* magnesium mercury selenide (MgHgSe$_{2}$) (R3m, #160): PET-OMAD-S (machine-learned potential) (remark: without LO-TO splitting) highest zone-center phonon frequency 266 cm⁻¹
* zinc-blende ZnS (F-43m, #216), P = 5 GPa: PET-OMAD-S (machine-learned potential) (remark: without LO-TO splitting) highest zone-center phonon frequency 308 cm⁻¹ [measured: ZnS (F-43m) at ambient pressure: highest zone-centre phonon 277 cm⁻¹ (Raman scattering at room temperature)]
* ScAlN2 (P3m1): PET-MAD-S 1.6 (machine-learned potential) (remark: without LO-TO splitting) highest zone-center phonon frequency 705 cm⁻¹
* zinc-blende gallium phosphide: DFT-LDA (remark: without LO-TO splitting) highest zone-center phonon frequency 365 cm⁻¹ [measured: highest zone-centre phonon 364.2 cm⁻¹ (far-infrared ellipsometry)]